Calculated properties

formula  symmetry  case  theory  remark  result  experimental value
Li2NbVS4  P-6m2, hexagonal  -  r2SCAN0  -  calculated smallest valence-to-conduction band gap at the same k-point 1.610 eV  -
CrAu5  Cmmm, orthorhombic  -3.6% strain along [010], no Poisson relaxation  PBEsol+DMFT  -  largest long-lived d-shell local moment in the paramagnetic state 4.384 μB; max. d-shell μ_inst 4.459 μB  -
Sr2LaWO6  C2/m, monoclinic  +1% biaxial strain parallel to (001), zero out-of-plane strain  DFT-r2SCAN  -  D(E) averaged from about 0.2 eV below to about 0.2 eV above E_F 0.448 states/eV per atom; E_strained − E_unstrained 2.269 meV atom⁻¹; mean biaxial stress (tension positive) 2.683 GPa  -
CsRbCu2H4  F-43m, cubic  -  DFT-r2SCAN  -  hole effective mass (harmonic mean over directions) 0.865 m_0  -
Cu2NF  I41/amd  -  DFT-PBEsol  -  D(E) averaged from about 0.2 eV below to about 0.2 eV above E_F 0.804 states/eV per atom  -
chalcopyrite CuGaS2  I-42d  -  PBE0-1/3  -  mean atomic volume 18.9 Å³/atom  volume = 18.75 Å³/atom (diffraction)
HfNbSe2Te2  Cm, monoclinic  -  r2SCAN+D3(BJ)  -  D(E) averaged from about 0.2 eV below to about 0.2 eV above E_F 0.471 states/eV per atom; Hill-averaged shear modulus G_H 23.44 GPa; polycrystalline Young's modulus (Hill) 56.86 GPa; ν_VRH 0.213  -
rock-salt ZrN  Fm-3m  +2.25% shear strain between [001] and [110]  SCAN  -  D(E) averaged from about 0.2 eV below to about 0.2 eV above E_F 0.318 states/eV per atom; Fermi-surface average of v_F 10.44 10⁵ m/s; E_strained − E_unstrained 2.301 meV atom⁻¹; shear stress 2.767 GPa  -
LiAlO2  P63/mmc, hexagonal  -  DFT-r2SCAN  -  mean atomic volume 9.7 Å³/atom  LiAlO2 (P41212): volume = 10.43 Å³/atom (345 K, diffraction)
TiVCr2N4  Pmm2, orthorhombic  pressurized to 4.5 GPa  DFT-PBEsol  doubtful  D(E) averaged from about 0.2 eV below to about 0.2 eV above E_F 0.450 states/eV per atom; spin polarization around the Fermi energy -40.96 %; maximum spin magnetic moment on a single atom 2.129 μB  -
PtAg  R-3m, rhombohedral  +1% biaxial strain parallel to (0001), zero out-of-plane strain  PET-OMat-S (machine-learned potential)  -  E_strained − E_unstrained 3.591 meV atom⁻¹; mean biaxial stress (tension positive) 3.400 GPa  -
RuCoNi2  Imm2  -1.5% uniaxial strain along [001]  PET-OMat-S (machine-learned potential)  -  E_strained − E_unstrained 2.145 meV atom⁻¹; uniaxial tensile stress (negative in compression) -3.848 GPa  -
Mo3RuIrPt  Amm2, orthorhombic  [001] axis strained uniaxially by -1.2%  DFT-r2SCAN  doubtful  E_strained − E_unstrained 2.476 meV atom⁻¹  -
Mg14Si5O24  Pbam  -1% biaxial strain in the (001) plane  r2SCAN-L  -  calculated E_g 5.53 eV  -
Sc8AsPBi6  Immm, orthorhombic  (100) in-plane biaxial strain of +1%  DFT-PBEsol  -  D(E) averaged from about 0.4 eV below to about 0.4 eV above E_F 0.303 states/eV per atom; E_strained − E_unstrained 1.846 meV atom⁻¹; mean biaxial stress (tension positive) 1.161 GPa  -
C4H12I4N2  P-1, triclinic  pressurized to 9 GPa  PET-OMAD-S+D3(BJ) (machine-learned potential)  -  mean atomic volume 9.7 Å³/atom  C4H12I4N2 (P-1) at ambient pressure: volume = 14.74 Å³/atom (295 K, diffraction)